crystal & symmetry & case & theory & remark & result & measured \\
\hline
KLaZrRuO$_{6}$ & F-43m & - & DFT (r2SCAN) & - & total magnetic moment per atom 0.2 Bohr magnetons per atom & - \\
Hf$_{2}$GeTiO$_{8}$ & C222 & in the Hf$_{2}$ZrTiO$_{8}$ lattice & DFT-PBEsol & - & computed bandgap energy 2.7 eV & - \\
TaW$_{2}$MoS$_{8}$ & Pmm2 & - & optB88-vdW & - & formation energy -1.1 eV atom⁻¹ & - \\
Cd$_{5}$Be$_{2}$S$_{7}$ & R3m & - & PET-OMat-S (machine-learned potential) & without LO-TO splitting & highest phonon wavenumber at q = 0 (without LO–TO splitting) 613 1/cm & - \\
α-CsPbI$_{3}$ & Pm-3m & - & GW (G0W0@PBE) & - & computed bandgap energy 2.2 eV & - \\
Hf$_{2}$Zr$_{4}$CS$_{5}$ & P3m1 & - & DFT-PBEsol & - & mean atomic volume 16 Å3/atom & - \\
VNbCo$_{6}$ & P4/mmm & - & DFT-PBE & - & N(E) within ~0.2 eV of E$_{F}$ 0.855 states/eV per atom & - \\
Mo2S2SeTe & P3m1 & -3% biaxial strain in the (0001) plane & PBE+D3(BJ) & - & out-of-plane strain ε$_{⊥}$ for the (0001) orientation 1.187 % & - \\
CoPt & Pm-3m & - & WC & - & N(E) within ~0.2 eV of E$_{F}$ 1.678 states/eV per atom; average electron speed at the Fermi level 2.358 10⁵ m/s; spin polarisation near the Fermi level -81.61 %; highest spin moment of any atom 1.871 μB & CoPt (P4/mmm): ordered moment = 1.7 μB (powder, for Co, neutron diffraction) \\
TiNbAl4 & Amm2 & - & MACE-MPA-0 (machine-learned potential) & - & lowest zone-center optical phonon frequency (negative if imaginary) 171.0 1/cm & - \\
CdMg2Bi2 & P-3m1 & - & WC & doubtful: it includes the strain energy of another functional's geometry & formation energy -0.1 eV atom⁻¹ & - \\
In$_{2}$Ga$_{2}$SSe$_{3}$ & P3m1 & -3% uniaxial deformation along [11-20] & DFT (LDA) & doubtful: it includes the strain energy of another functional's geometry & strain energy -0.305 meV atom⁻¹ & - \\
YInAlN$_{3}$ & P3m1 & (0001)-plane biaxial strain: -2% & DFT-PBEsol & - & a-axis lattice constant 3.167 Å; unit-cell parameter c 7.859 Å; D$_{calc}$ 6.635 g cm⁻³; mean nearest-neighbor separation 2.210 Å; shortest Al nearest-neighbour distance 2.125 Å; longest Al–X distance (X = first-shell neighbor) 2.149 Å & - \\
BiVSe$_{4}$ & Cm & - & DFT-PBE & - & mean atomic volume 26 Å3/atom & - \\
PbGe2Te3 & Immm & - & DFT-PBEsol & - & conduction-band effective mass 0.11 m0 & - \\
WHfS4 & P-6m2 & - & r2SCAN+D3(BJ) & - & formation energy -1.2 eV atom⁻¹ & - \\
Y$_{2}$GeSiO$_{7}$ & C2/m & 100% unlike-species pairs, C2/m ordering & SevenNet-l3i5+D3(BJ) (machine-learned potential) & - & bulk modulus B$_{0}$ 129 GPa & - \\
Ge$_{2}$Sb$_{2}$Te$_{5}$ & P-1 & 50% unlike-species pairs, P-1 ordering & PET-MAD-S 1.6 (machine-learned potential) & - & E − E(Cm ordering) -0.949 meV atom⁻¹ & - \\
NiAl & P-3m1 & - & rev-vdW-DF2 & - & computed bandgap energy 0.0 eV & NiAl (CsCl structure, Pm-3m): band gap = 0 eV (metallic, no gap) \\
rock-salt ScN & - & - & PET-MAD-S 1.6 (machine-learned potential) & - & bulk modulus B$_{0}$ 203 GPa & bulk modulus = 221 GPa (powder, synchrotron XRD in a diamond anvil cell to 53.9 GPa) \\
CoPtCu$_{2}$ & Cmmm & - & EAM (force field) & - & lowest zone-center optical phonon frequency (negative if imaginary) 87.78 1/cm & - \\
Ag6AlSb & Pmm2 & -1% uniaxial strain along [010] & vdW-DF-C09 & - & computed bandgap energy 0.0 eV & - \\
Co$_{3}$NiSi$_{8}$ & C2/m & - & DFT (LDA) & - & N(E) within ~0.4 eV of E$_{F}$ 0.285 states/eV per atom & - \\
PdNiAl$_{4}$ & P4/mmm & - & SCAN & - & N(E) within ~0.2 eV of E$_{F}$ 0.439 states/eV per atom & - \\
GaAlO$_{3}$ & R3c & - & HSEsol & - & computed bandgap energy 5.7 eV & GaAlO3 (alloy, R-3c): band gap = 6.45 eV (film, XPS energy-loss onset) \\
InAl$_{3}$P$_{2}$As$_{2}$ & Fmm2 & - & PET-OMat-S (machine-learned potential) & - & E − E(Pmm2 ordering) -5.796 meV atom⁻¹ & - \\
LaGaB2O6 & R3 & - & DFT-PBE & without LO-TO splitting & highest phonon wavenumber at q = 0 (without LO–TO splitting) 1216 1/cm & - \\
SnSi$_{3}$C$_{4}$ & Amm2 & +0.8% uniaxial deformation along [100] & DFT-PBE & - & hole eff. mass (directional harmonic avg.) 0.457 m0 & - \\
M'-YTaO$_{4}$ & - & (100)-plane biaxial strain: -0.5% & HSE06@PBE & - & computed E$_{g}$ (direct) 6.369 eV & unstrained YTaO4 (C2/c): band gap = 5.0 eV (transmittance) \\
HfZr5N6 & P-6m2 & -1% biaxial strain in the (10-10) plane & DFT (r2SCAN) & - & mean atomic volume 12 Å3/atom & - \\
TiPt$_{2}$Se$_{6}$ & P-3m1 & - & DFT-PBEsol & doubtful: it includes the strain energy of another functional's geometry & formation energy -0.6 eV atom⁻¹ & - \\
Cs$_{2}$CdSe$_{2}$O$_{6}$ & R-3m & (10-10)-plane biaxial strain: -1.5% & DFT-PBE & - & computed bandgap energy 4.1 eV & - \\